Compound	Symmetry	Case	lab value	Theory	Remark	Result
Cd4Zn3Se7	R3m	-	-	PET-OMat-S (machine-learned potential)	-	heat of formation -0.64 eV atom⁻¹
SrSnF6	R-3m	-	-	r2SCAN	-	atomic volume 13.7 Å³/atom
Rb2TeCl4I2	I4/m	-	-	r2SCAN	-	atomic volume 36.5 Å³/atom
AlGa3Sb4	P-43m	-	-	r2SCAN	-	heat of formation -0.24 eV atom⁻¹
Cd6SeTe5	Pmm2	-	-	PET-MAD-S 1.6 (machine-learned potential)	-	Tr(κL)/3 at 300 K 3.506 W/mK; Tr(κL)/3 at 300 K with zero isotopic mass variance 3.549 W/mK
Ru2CuNi	P4mm	-	-	PBEsol	-	atomic volume 12.2 Å³/atom
α-cristobalite SiO2	P41212	-1% biaxial strain in the (110) plane	-	BEEF-vdW	-	E_strain 0.842 meV atom⁻¹; average in-plane normal stress (+ tensile, − compressive) -0.525 GPa
W2RuPt	Pmmm	-	-	PBEsol	-	room-temperature resistivity 12.0 uOhm cm
CsSbS2	R-3m	-	CsSbS2 (P21/c): volume = 32.64 Å³/atom (diffraction)	MACE-MPA-0 (machine-learned potential)	-	atomic volume 30.4 Å³/atom
BaAg2SiS3Se	P1	-	-	revTPSS	doubtful: it includes the strain energy of another functional's geometry	heat of formation -0.87 eV atom⁻¹
CaAlLaAg	P4mm	-	-	HSE06	-	Voigt–Reuss–Hill shear modulus 23.59 GPa; Young's modulus (Voigt–Reuss–Hill average) 59.71 GPa; stiffness matrix element C11 64.14 GPa; stiffness matrix element C12 26.78 GPa; stiffness matrix element C13 35.15 GPa; stiffness matrix element C33 59.32 GPa
LaYAgZn	F-43m	-	-	HSE06	-	mean density of states in a window of roughly ±0.2 eV centred on EF 0.681 states/eV per atom; average Fermi velocity 4.472 10⁵ m/s